When As4CdGe2Zn (I-4) is calculated with r2SCAN, the V/N is 23.8 Å^3/atom.

Experiment gives CNb (Fm-3m) a volume of 11.16 Å³/atom (diffraction). When cubic CNb is calculated with r2SCAN, the V/N is 11.3 Å^3/atom.

We ran Stillinger-Weber (force field) on HgSe4Zn3 (Cm) and found that its V/N is 24.0 Å^3/atom.

In experiments on CuSe2 (Pnnm), the volume is 19.43 Å³/atom (diffraction). When orthorhombic CuSe2 is calculated with PBEsol, the V/N is 18.9 Å^3/atom.

We ran LDA on CdI2-type HfSe2 and found that its V/N is 23.3 Å^3/atom.

We ran PET-OMat-S (machine-learned potential) on C2GeSi (Cm) and found that its V/N is 11.3 Å^3/atom.

We ran PBEsol on KLi2NaTe2 (Pmma) and found that its V/N is 27.0 Å^3/atom.

When CaF4Sr (P4/mmm) is calculated with LDA, the V/N is 14.0 Å^3/atom.

We ran PBE on ScGaO3 (R3c) and found that its V/N is 11.0 Å^3/atom.

When InScO3 (R3c) is calculated with MACE-MPA-0 (machine-learned potential), the V/N is 12.6 Å^3/atom.

As measured, HfSi (Pnma) has a volume of 16.97 Å³/atom (diffraction). When FeB-type HfSi is calculated with PBEsol, the V/N is 16.7 Å^3/atom.

We ran PBEsol on Lu3Mg2Y (C2) and found that its V/N is 26.7 Å^3/atom.

Measurements on In2O3 (R-3c) find a volume of 12.61 Å³/atom (diffraction). When corundum-type In2O3 (R-3c) is calculated with PET-MAD-S 1.6+D3(BJ) (machine-learned potential), the V/N is 12.6 Å^3/atom.

We ran PBEsol on Al2Bi3Ga3O12 (R3) and found that its V/N is 12.4 Å^3/atom.

We ran r²SCAN+D3(BJ) on Hf3S2Se2Te2 (C2/m) and found that its V/N is 26.4 Å^3/atom.

In the lab, PtSi (Pnma) shows a volume of 14.79 Å³/atom (diffraction). We ran PET-OMat-S (machine-learned potential) on MnP-type PtSi and found that its V/N is 15.3 Å^3/atom.

We ran PET-OMat-S (machine-learned potential) on GaNi2Sb (Pmn21) and found that its V/N is 15.4 Å^3/atom.

When HfN2Zr (P-6m2) is calculated with PBE, the V/N is 11.9 Å^3/atom.

When MgO2Zn (Cmmm) is calculated with MACE-MPA-0 (machine-learned potential), the V/N is 12.8 Å^3/atom.

When Cd5Se2Te3 (I-4m2) is calculated with PET-OMAD-S (machine-learned potential), the V/N is 31.7 Å^3/atom.

We ran PBEsol on Cu2IN (C2) and found that its V/N is 19.3 Å^3/atom.

We ran r²SCAN+rVV10 on CSiSn (P3m1) and found that its V/N is 17.3 Å^3/atom.

When O2Sn (P42/mnm) is measured, the volume is 11.92 Å³/atom (diffraction). When O2Sn (P3121) is calculated with PET-MAD-S 1.6 (machine-learned potential), the V/N is 16.7 Å^3/atom.

We ran MACE-MPA-0 (machine-learned potential) on BrGeI2Rb (Cm) and found that its V/N is 44.2 Å^3/atom.